Within optPBE-vdW, rhombohedral Al2 Br6 Pb1 (space group No. 146) is found to have a mean atomic volume of 35 A^3/atom.

Within HSE06 hybrid DFT, monoclinic Hg2 S3 Se1 Zn2 (space group No. 6) is found to have a mean atomic volume of 24 A^3/atom.

zinc blende cadmium sulphide (space group No. 216) was studied in Stillinger-Weber (force field), where its mean atomic volume equals 25 A^3/atom. In the lab, it shows a volume of 24.81 Å³/atom (diffraction).

Within GFN1-xTB (tight binding), tetragonal N2 Ti1 V1 (space group No. 123) is found to have a mean atomic volume of 8 A^3/atom.

Within HSE06 hybrid DFT, trigonal Br6 Cd1 In1 Rb1 (space group No. 149) is found to have a mean atomic volume of 38 A^3/atom.

tetragonal Cs1 Se2 Tl1 (space group No. 140) was studied in DFT (PBEsol), where its mean atomic volume equals 33 A^3/atom.

Zn6Se5Te (space group P31m) was studied in DFT (PBEsol), where its mean atomic volume equals 23 A^3/atom.

Within DFT (PBEsol), tetragonal Au2 O1 Sr4 (space group No. 139) is found to have a mean atomic volume of 28 A^3/atom.

Within PBEsol+D3(BJ), monoclinic As1 K4 P3 Si2 (space group No. 8) is found to have a mean atomic volume of 26 A^3/atom.

Within HSE06 hybrid DFT, orthorhombic ordered Sn0.25Si0.75 (space group No. 59) is found to have a mean atomic volume of 23 A^3/atom.

Within SevenNet-l3i5 (machine-learned potential), triclinic Cd4 Fe1 O1 Se3 Te1 (space group No. 1) is found to have a mean atomic volume of 26 A^3/atom.

orthorhombic ordered In0.5Al0.5N (space group No. 33) was studied in DFT (PBEsol), where its mean atomic volume equals 13 A^3/atom.

Within DFT (PBEsol), tetragonal Cd1 Ge1 K2 Se4 (space group No. 82) is found to have a mean atomic volume of 30 A^3/atom.

trigonal C1 Cr1 Mo1 N1 (space group No. 156) was studied in MACE-MPA-0 (machine-learned potential), where its mean atomic volume equals 9 A^3/atom.

tetragonal ordered ZnS0.25Te0.75 (space group No. 121) was studied in r2SCAN meta-GGA, where its mean atomic volume equals 26 A^3/atom.

Within DFT (PBEsol), tetragonal Al3 Cu3 Se8 Si1 (space group No. 81) is found to have a mean atomic volume of 22 A^3/atom.

Within SevenNet-0 (machine-learned potential), tetragonal Ag1 I2 Rb1 (space group No. 119) is found to have a mean atomic volume of 41 A^3/atom.

PdNiSb4 (space group P21/c) was studied in r²SCAN+rVV10, where its mean atomic volume equals 22 A^3/atom.

Within DFT (PBEsol), tetragonal Hf2 N5 Nb1 Zr2 (space group No. 107) is found to have a mean atomic volume of 11 A^3/atom.

monoclinic zirconium germanate (ZrGeO4) (space group No. 14) was studied in r2SCAN meta-GGA, where its mean atomic volume equals 11 A^3/atom. When ZrGeO4 (I41/a) is measured, the volume is 10.41 Å³/atom (diffraction).

Within PET-OMat-S (machine-learned potential), hexagonal As1 C2 Ga1 Mn4 (space group No. 187) is found to have a mean atomic volume of 11 A^3/atom.

Within r2SCAN meta-GGA, Sr4InAu3N4 (space group I4mm) is found to have a mean atomic volume of 19 A^3/atom.

cubic Al4 Co8 Nb1 Ti3 (space group No. 221) was studied in MACE-MPA-0 (machine-learned potential), where its mean atomic volume equals 13 A^3/atom.

Within DFT (PBEsol), monoclinic Li1 Se2 Tl1 Zn1 (space group No. 12) is found to have a mean atomic volume of 23 A^3/atom.

Within r²SCAN+D3(BJ)-ATM, monoclinic bismuth niobate (BiNbO4) (space group No. 15) is found to have a mean atomic volume of 13 A^3/atom. As measured, BiNbO4 (P-1) has a volume of 13.55 Å³/atom (diffraction).

triclinic Ag1 As4 Au1 In2 (space group No. 2) was studied in DFT (PBEsol), where its mean atomic volume equals 22 A^3/atom.

Within r²SCAN+SOC, orthorhombic Cu3 Ga3 Hf1 Ti2 (space group No. 38) is found to have a mean atomic volume of 15 A^3/atom.

tetragonal Ca1 O1 Pb1 Po1 (space group No. 129) was studied in HSE06 hybrid DFT, where its mean atomic volume equals 26 A^3/atom.

Within LDA+SOC, tetragonal Cs1 In3 K1 (space group No. 139) is found to have a mean atomic volume of 35 A^3/atom.

Within DFT (PBEsol), orthorhombic Au3 In1 Sn1 (space group No. 59) is found to have a mean atomic volume of 21 A^3/atom.

Mg2Cd3S3Se2 (space group R3m) was studied in PET-MAD-S 1.6+D3(BJ) (machine-learned potential), where its mean atomic volume equals 25 A^3/atom.

Within DFT (PBEsol), tetragonal Ni1 Pd4 (space group No. 139) is found to have a mean atomic volume of 14 A^3/atom.